Computed values

| crystal | space group | functional | mean atomic volume [Å³ per atom] | experiment |
|---|---|---|---|---|
| FePdCl6 | C2/c | r2SCAN+U+rVV10 | 23 | - |
| CdInPuBr6 | P-31c | r2SCAN+rVV10 | 35 | - |
| C14H8S2 | P2_1/c | r2SCAN+rVV10 | 11 | volume = 11.53 Å³/atom (293 K, diffraction) |
| Hf2 Sc3 Zn3 | Immm | r2SCAN | 20 | - |
| HfFe4Zn8 | I4/mmm | r2SCAN | 14 | - |
| Al4 La1 Ni2 Zn1 | Immm | r2SCAN | 17 | - |
| Ag2 Br2 Cl2 Zn1 | Pmn2_1 | r2SCAN+rVV10 | 26 | - |
| SrGeTeO6 | P312 | r2SCAN | 14 | volume = 13.34 Å³/atom (diffraction) |
| Br6 Np1 Rb2 Tl1 | P2_1/c | r2SCAN+rVV10 | 38 | - |
| C5H5NCl2 | P2_1/m | r2SCAN+rVV10 | 12 | volume = 12.09 Å³/atom (173 K, diffraction) |
| Ag1 Ba1 Cl5 Cu1 | C2/c | r2SCAN+U+rVV10 | 26 | - |
| As1 La1 Se1 | Pnma | r2SCAN+rVV10 | 25 | - |
| Hf1 Nb1 Ru2 | P4/mmm | r2SCAN | 16 | - |
| Ca2RhSbO6 | P21/c | r2SCAN | 12 | - |
| Al1 K1 Se2 | C2/c | r2SCAN+rVV10 | 29 | - |
| CrMn2Ir5 | Pbam | r2SCAN | 14 | - |